With r2SCAN, we obtain for the niobium vanadium boride Nb2VB6 [P6/mmm, hexagonal] a net magnetic moment μ of 0.00 μB per atom.
Calculations on Ge1 Hf3 O8 [I-42m, tetragonal] with r2SCAN yield an electronic dielectric constant of 4.52, a frequency of the lowest-lying optic mode at the zone centre of 89 1/cm and a highest optical phonon frequency for q → 0 including the nonanalytic term of 795 1/cm.
With r2SCAN, we obtain for the (11-21) surface plane of La-Au-Cd compound LaAuCd [P-62m, hexagonal] a surface energy of 0.90 J/m².
With r2SCAN, we obtain for ordered Ba0.5Sr0.5O2 [C2/m, monoclinic] a G of 26 GPa and a Young modulus of 67 GPa.
Calculations on the calcium titanium tin oxide CaTi2SnO6 [Amm2, orthorhombic] with r2SCAN yield a G of 53 GPa and a Young modulus of 134 GPa.
Calculations on CaBi2Te4 [C2/m] (temperature: 300, mass of: Bi, mass: 45.0) with Boltzmann equation in PET-MAD, on a structure that the potential relaxed and DFT didn't, with Bi's mass set to 45 yield a κ_C/(κ_P + κ_C) at T = 300 K (MLIP-based phonon BTE, mass substitution on one element) of 4.65 %, a four-phonon scattering fraction for heat-carrying phonons at 300 K (BTE, MLIP, one element's mass changed) of 8.2 %, a mean free path above which phonons carry half of the heat at 300 K (Boltzmann transport equation, machine-learned potential, altered mass for one element) of 32.1 nm, a κ_L along a at 300 K (MLIP + BTE, one element's mass changed) of 1.83 W/mK, a b-axis lattice thermal conductivity κ_lat at 300 K with mass substitution on one element (machine-learned interatomic potential, phonon BTE) of 3.02 W/mK and a lattice thermal conductivity along the c axis at 300 K (BTE, machine-learning potential) with the atomic mass of one element changed of 1.44 W/mK.
With HSEsol, we obtain for galenobismutite (PbBi2S4) an E_form of -0.43 eV per atom.
Measurements on InS (Pnnm) find a volume of 23.29 Å³/atom (diffraction). Calculations on the indium sulfide InS [Fm-3m, cubic] with r²SCAN+rVV10 yield a cell volume per atom of 22.0 Å3/atom.
Calculations on the magnesium iron chromium oxide MgFeCrO4 [Imma, orthorhombic] with r²SCAN+U yield a maximum local magnetic moment of 4.01 μB, a magnetization of 0.31 T and a FM stabilisation energy against the most favourable competing order of -38 meV per magnetic atom.
With r2SCAN, we obtain for the zirconium vanadium phosphide ZrVP [Pnma, orthorhombic] a density of 6.27 g/cm³, an energy above the lowest-energy combination of other phases of -120 meV per atom, a cohesive energy of 5.80 eV per atom and a density of states at the Fermi level of 0.44 per eV per atom.
With r2SCAN, we obtain for Ba3SbBO3 [P63/mmc] a lattice thermal conductivity along the a axis at 300 K from the Boltzmann transport equation with r2SCAN of 1.91 W/mK, a b-axis lattice thermal conductivity at 300 K from the Boltzmann transport equation with r2SCAN of 1.91 W/mK, a κ_L,c(300 K) from DFT (r2SCAN) + phonon BTE of 1.67 W/mK, a κ-weighted median phonon MFP (r2SCAN, BTE, 300 K) of 24.7 nm, an isotopically pure average lattice thermal conductivity at 300 K (r2SCAN, BTE) of 1.86 W/mK and a proportion of heat-carrying phonon scattering due to four-phonon interactions in an r2SCAN BTE calculation at 300 K of 9.6 %.
Calculations on Ge2 Sb2 Zr5 [Cmcm, orthorhombic] with r²SCAN+rVV10 yield a bulk modulus B of 127 GPa.
With r2SCAN, we obtain for the zirconium nitride Zr4N3 [R-3m, rhombohedral] (remark: the magnetic order is undecided) a net magnetic moment μ of 0.09 μB per atom.
With r²SCAN+U+rVV10, we obtain for the potassium molybdenum bromide K3Mo2Br9 [P63/m, hexagonal] a net magnetic moment μ of 0.00 μB per atom.
With HSE06, we obtain for LiBe4P3 [Cmcm] a calculated VBM–CBM gap of 1.40 eV.
Calculations on the silver copper aluminum telluride AgCuAl2Te4 [I-4, tetragonal] with HSE06 yield a calculated direct gap E_g^dir of 2.07 eV and a calculated band gap with SOC of 1.86 eV.